* PbGeSi6C6Sn2 [Pm]: PET-OMAD-S (machine-learned potential) volume 14.9 Å³/atom
* Cu2Sb-type MnAlGe [P4/nmm]: MACE-MPA-0 (machine-learned potential) volume 14.7 Å³/atom [experiment: volume 15.15 Å³/atom (diffraction)]
* hexagonal FeGe: CHGNet 0.3.0 (machine-learned potential) volume 14.4 Å³/atom [experiment: FeGe (P213): volume 12.89 Å³/atom (diffraction)]
* C [Fmmm]: DFT (LDA) volume 8.7 Å³/atom [experiment: volume 8.74 Å³/atom (diffraction)]
* Ag3Sb [Pm-3m]: DFT-PBE volume 19.8 Å³/atom [experiment: Ag3Sb (Pmm2): volume 18.69 Å³/atom (diffraction)]
* Y2ScAlO6 [R3]: DFT (LDA) volume 11.7 Å³/atom
* white tin (Sn): DFT-PBE volume 28.4 Å³/atom [experiment: volume 27.05 Å³/atom (diffraction)]
* La4CuNiO8 [Cmmm]: PBE+U (remark: doubtful) volume 14.6 Å³/atom
* ordered GaP0.6As0.4 [Cm]: DFT-PBE volume 22.0 Å³/atom
* W2MoO9 [Cmmm]: MACE-MPA-0 (machine-learned potential) volume 15.6 Å³/atom
* rutile TiO2 [P42/mnm]: DFT (LDA) volume 10.1 Å³/atom [experiment: volume 10.41 Å³/atom (diffraction)]
* W3ZrGeSi4 [Cm]: rev-vdW-DF2 volume 15.2 Å³/atom
* Al3GaTe3Se [Immm]: DFT-r2SCAN volume 23.9 Å³/atom
* AuAg [R-3m]: EAM (force field) volume 17.0 Å³/atom
* BaZnF4 [Cmc21]: DFT-r2SCAN volume 14.8 Å³/atom [experiment: volume 14.81 Å³/atom (100 K, diffraction)]
* cubic SrF2 [Fm-3m]: DFT-PBEsol volume 16.0 Å³/atom [experiment: volume 15.54 Å³/atom (diffraction)]
* ordered Si0.5Ge0.5 [Pmma]: DFT-r2SCAN volume 21.4 Å³/atom
* beta-AgMgSb [P4/nmm]: DFT-PBE volume 22.8 Å³/atom [experiment: AgMgSb (I-4c2): volume 22.27 Å³/atom (diffraction)]
* CrTiZrN3 [Imm2]: MACE-MPA-0 (machine-learned potential) volume 10.2 Å³/atom
* Al2AsSb [R3m]: DFT-PBE volume 26.7 Å³/atom
* Bi2Sb2STe5 [Pm]: PBE+D3(BJ) volume 31.5 Å³/atom
* Al5N2P2As [R3m]: SevenNet-0 (machine-learned potential) volume 16.6 Å³/atom
* CdSn2Cl6 [P-31m]: PET-OMat-S (machine-learned potential) volume 29.2 Å³/atom
* In4Ga2As3P3 [P1]: DFT (LDA) volume 24.3 Å³/atom
* ZrSiO4 [C2]: DFT-PBEsol volume 23.4 Å³/atom [experiment: ZrSiO4 (I41/amd): volume 10.94 Å³/atom (diffraction)]
* ordered In0.8Al0.2As [R3m]: PET-MAD-S 1.6 (machine-learned potential) volume 27.3 Å³/atom
* AlGa3As2N2 [Fmm2]: PET-OMat-S (machine-learned potential) volume 16.9 Å³/atom
* wurtzite HgSe [P63mc]: Stillinger-Weber (force field) volume 28.1 Å³/atom [experiment: HgSe (F-43m): volume 27.98 Å³/atom (diffraction)]
* NiRu [P4/mmm]: DFT-PBE volume 12.4 Å³/atom
* HgP4 [P21/c]: DFT-PBEsol volume 20.8 Å³/atom
* K4AgAuBi2 [C2/m]: PET-OMat-S+D3(BJ) (machine-learned potential) volume 34.0 Å³/atom
* CuAu-ordered Al0.5Ga0.5As: DFT-PBE volume 23.6 Å³/atom